Calculated properties

r²SCAN predicts that Sn2Pb3S3Se2 [R-3m] (remark: without LO-TO splitting) has a highest zone-center phonon frequency of 225 cm⁻¹.
GGA-PBEsol gives NH4Br (ammonium bromide) [Imm2] (remark: doubtful: two programs disagree under PBEsol; without LO-TO splitting) a highest zone-center phonon frequency of 3226 cm⁻¹. Experiment gives NH4Br (phase II, disordered cubic (CsCl type), P-43m) a highest zone-centre phonon of 3135 cm⁻¹ (single crystal, 300 K, F2 N-H stretch (nu3), highest Raman-active fundamental, Raman scattering).
GGA-PBEsol gives Na3SbSe4 (sodium selenoantimonate) [I-42m] (remark: without LO-TO splitting) a highest zone-center phonon frequency of 247 cm⁻¹.
PET-MAD-S 1.6 (machine-learned potential) predicts that Mo3RuN4 [P-3m1] (remark: without LO-TO splitting) has a highest zone-center phonon frequency of 488 cm⁻¹.
GGA-PBEsol gives AlVO4 (aluminum orthovanadate) [F-43m] (+1% biaxial strain in the (001) plane) (remark: without LO-TO splitting) a highest zone-center phonon frequency of 1009 cm⁻¹.
BEEF-vdW predicts that HfSn2S4Se2 [P-3m1] (remark: without LO-TO splitting) has a highest zone-center phonon frequency of 320 cm⁻¹.
HSE gives MgPtCuIn [F-43m] (remark: without LO-TO splitting) a highest zone-center phonon frequency of 252 cm⁻¹.
GGA-PBEsol gives In2N [P63mc] (remark: without LO-TO splitting) a highest zone-center phonon frequency of 284 cm⁻¹.
r²SCAN gives MgGeP2O8 [C2/m] (+2% uniaxial strain along [001]) (remark: without LO-TO splitting) a highest zone-center phonon frequency of 1246 cm⁻¹.
EAM (force field) gives Ti2AgAl3 [R-3m] (remark: doubtful: it relaxed to a cell whose proportions differ from the given one's by over 8%; without LO-TO splitting) a highest zone-center phonon frequency of 412 cm⁻¹.
GGA-PBEsol gives Mg3ZnO4 [R-3m] (remark: without LO-TO splitting) a highest zone-center phonon frequency of 649 cm⁻¹.
r²SCAN predicts that Nb2Fe [I4/mcm] (remark: without LO-TO splitting) has a highest zone-center phonon frequency of 308 cm⁻¹.
PET-MAD-S 1.6 (machine-learned potential) gives HfVSn [I4/mmm] (remark: without LO-TO splitting) a highest zone-center phonon frequency of 274 cm⁻¹.
HSE predicts that MgHgSe2 [I-42d] (-1% uniaxial strain along [001]) (remark: without LO-TO splitting) has a highest zone-center phonon frequency of 284 cm⁻¹.
rVV10 gives GeAsSe [Pnna] (+0.75% uniaxial strain along [010]) (remark: without LO-TO splitting) a highest zone-center phonon frequency of 294 cm⁻¹.
HSE06+D3 predicts that BiF3 [Cmcm] (remark: without LO-TO splitting) has a highest zone-center phonon frequency of 427 cm⁻¹.
r2SCAN+D3(BJ) gives Sn4TiS4Se6 [P3m1] (at 1 GPa) (remark: without LO-TO splitting) a highest zone-center phonon frequency of 343 cm⁻¹.
rVV10 predicts that monoclinic GaTe [C2/m] (remark: without LO-TO splitting) has a highest zone-center phonon frequency of 261 cm⁻¹. Experimentally, it has a highest zone-centre phonon of 284 cm⁻¹ (Raman scattering).
PET-MAD-S 1.6 (machine-learned potential) predicts that Ta7In [Fm-3m] (remark: without LO-TO splitting) has a highest zone-center phonon frequency of 186 cm⁻¹.
GGA-PBEsol gives SrHfO3 (strontium hafnate) [Cmcm] (+2% biaxial strain in the (001) plane, other dimensions held) (remark: without LO-TO splitting) a highest zone-center phonon frequency of 776 cm⁻¹.
GGA-PBEsol gives Sn7Ge3PbSi [P3m1] (remark: without LO-TO splitting) a highest zone-center phonon frequency of 302 cm⁻¹.
SevenNet-l3i5 (machine-learned potential) gives KPtF6 (potassium hexafluoroplatinate(V)) [R-3] (remark: without LO-TO splitting) a highest zone-center phonon frequency of 553 cm⁻¹.
r²SCAN predicts that TlAsS2 [R3m] (remark: without LO-TO splitting) has a highest zone-center phonon frequency of 274 cm⁻¹.
SevenNet-l3i5 (machine-learned potential) predicts that AgHg2GaSe4 [I-42m] (remark: without LO-TO splitting) has a highest zone-center phonon frequency of 214 cm⁻¹.
HISS predicts that La2FeAlO6 [I4/m] (+3% biaxial strain in the (001) plane, other dimensions held) (remark: not the ground state; without LO-TO splitting) has a highest zone-center phonon frequency of 727 cm⁻¹.
PET-OMAD-S (machine-learned potential) gives BaGaBi [P3m1] (remark: without LO-TO splitting) a highest zone-center phonon frequency of 145 cm⁻¹.
GGA-PBEsol predicts that Cs3SO4F [P-43m] (remark: without LO-TO splitting) has a highest zone-center phonon frequency of 1057 cm⁻¹.
PET-OMat-S (machine-learned potential) gives RbMg4P3 [P4/mmm] (remark: without LO-TO splitting) a highest zone-center phonon frequency of 351 cm⁻¹.
r²SCAN gives Sr2Sc3InO8 [Cm] (+2.25% biaxial strain in the (100) plane) (remark: without LO-TO splitting) a highest zone-center phonon frequency of 630 cm⁻¹.
SevenNet-0 (machine-learned potential) gives LiNaMoO4 [I-4] (remark: without LO-TO splitting) a highest zone-center phonon frequency of 855 cm⁻¹.
MACE-MPA-0 (machine-learned potential) gives Cd4HgZnSe6 [P3m1] (remark: without LO-TO splitting) a highest zone-center phonon frequency of 198 cm⁻¹.
PET-OMat-S (machine-learned potential) gives AlSc3GaN5 [R3m] (remark: without LO-TO splitting) a highest zone-center phonon frequency of 681 cm⁻¹.